DFT results

crystal; space group; system; functional; remark; result
O6 Pb1 Sr2 Ti1; P2_1/c, #14; -; r2SCAN; -; electronic dielectric permittivity ε_el (r2SCAN meta-GGA) 5.27
phosphorus(V) sulfide (P4S10); Cc, #9; -; r²SCAN+D4; -; "shear elastic modulus 3 GPa; E 7 GPa"
Co1 O6 Pd2 Zr1; P2/m, #10; -; r²SCAN+U; -; volume 11.5 Å³/atom
B4 Be4 Cr2 W1; I4/mmm, #139; -; r2SCAN; -; enthalpy of formation -0.20 eV/atom
P4 Pt3; P2_1/c, #14; nonmagnetic calculation; r²SCAN+rVV10; -; volume 15.8 Å³/atom
Fe2(S2)(SO4)2·22H2O; P-1; -; r²SCAN+rVV10; -; "shear elastic modulus 7 GPa; E 19 GPa"
Ni3 Rh1 Si4; Pm, #6; -; r2SCAN; -; compression modulus 189 GPa
Cd1 Fr4 Po4 Sr1; I222, #23; -; r²SCAN+rVV10; -; crystal density 6.12 g/cc
Cr1 O7 P2; P2_1, #4; -; r²SCAN+U; -; volume 11.8 Å³/atom
B4 Cd2 Zr3; P-3m1, #164; (0001)-oriented surface; r2SCAN; -; surface formation energy 0.93 J m-2
Al1 Ge2 Mn2; P6_3/mmc, #194; -; r2SCAN; -; enthalpy of formation 0.04 eV/atom
CrCoSi2; P21; double counting: fixed, bands: r2scan, kelvin: 600; r²SCAN+DMFT at 600 K with a fixed double counting; -; magnetic-ion share of the DMFT DOS at the gap edge where that share is smaller (0 if gapless or if a wide band sets the gap) 0.00 %
Br2 Ca1 Cl4 Gd2 Na1 O5 Y3; Cm, #8; -; HSE06; -; computed minimum direct energy gap 1.40 eV
Fe1 O6 Si2; C2/c, #15; -; r²SCAN+U; -; volume 12.3 Å³/atom
Bi14 Fe12 Mo1 O42; C2, #5; -; r²SCAN+rVV10; -; enthalpy of formation -1.51 eV/atom
La1 Th2; P-3m1, #164; -; r²SCAN+rVV10; -; volume 32.2 Å³/atom
bismuth iron oxide (BiFeO3); P2_13, #198; (201)-oriented surface; r²SCAN+U; perhaps lowered by a distortion; surface formation energy 0.61 J m-2
CuMn3CrO8; R3m; -; r²SCAN+U; -; compression modulus 144 GPa
K1 O8 Ru4; I4/m, #87; -; r2SCAN; -; "crystal density 6.17 g/cc; energy relative to competing phases -5 meV atom⁻¹; cohesive energy (E_coh) 5.01 eV/atom; density of states at the Fermi level 0.30 per eV per atom"
O5 Ru2; C2/c, #15; -; r²SCAN+U; -; "crystal density 6.28 g/cc; energy relative to competing phases 93 meV atom⁻¹"
Cl1 Hg2 I1; P-42_1m, #113; -; HSE06; -; "computed minimum direct energy gap 1.41 eV; computed energy gap including spin-orbit interaction 1.17 eV"
Co1 Mg6 O8; Fm-3m, #225; -; r²SCAN+U; -; "shear elastic modulus 114 GPa; E 274 GPa"
Ga1 O3 Y1; C2/c, #15; -; r2SCAN; -; enthalpy of formation -2.98 eV/atom
W2NiCu; P-1; -; r2SCAN; -; "crystal density 14.92 g/cc; energy relative to competing phases 83 meV atom⁻¹; cohesive energy (E_coh) 6.06 eV/atom; density of states at the Fermi level 0.57 per eV per atom"
Co5 In11 Ni2; C2, #5; pH: 7; a Pourbaix diagram (r²SCAN, with tabulated energies of ions and oxides); -; "Gibbs free energy relative to the stable Pourbaix phases at 1.23 V and pH 7 3.72 eV/atom; fraction of atoms, not counting oxygen and hydrogen, that pass into solution or the gas phase at pH 7 and a potential of 1.23 V 11 %; PBR based on oxygen-containing solid products (pH 7, 1.23 V) 2.6"
Ta2VFe2CoSb3; P3m1; -; r2SCAN; the magnetic order is undecided; "highest magnetic moment on any atom 1.52 Bohr magnetons; net magnetization 0.08 T; absolute spin polarisation at the Fermi level 100 %"
Al2 Ba2 N4 Sr1; Pnn2, #34; -; r2SCAN; -; volume 17.1 Å³/atom
Ca1 Si2 Sr4; Pmc2_1, #26; -; r2SCAN; -; volume 35.2 Å³/atom
Ga2 Ge1 Te4; P2_1/m, #11; -; r²SCAN+rVV10; -; "crystal density 5.64 g/cc; energy relative to competing phases 18 meV atom⁻¹; cohesive energy (E_coh) 3.15 eV/atom; density of states at the Fermi level 0.08 per eV per atom"
Li1 Na1 O2; Cmme, #67; -; HSE06; -; computed band gap 4.89 eV
Mn3 S1 Se2; Cmcm, #63; -; r²SCAN+rVV10; -; enthalpy of formation -0.98 eV/atom
Po2 V1; C2/m, #12; (201)-oriented surface; r²SCAN+rVV10; perhaps lowered by a distortion; surface formation energy 0.57 J m-2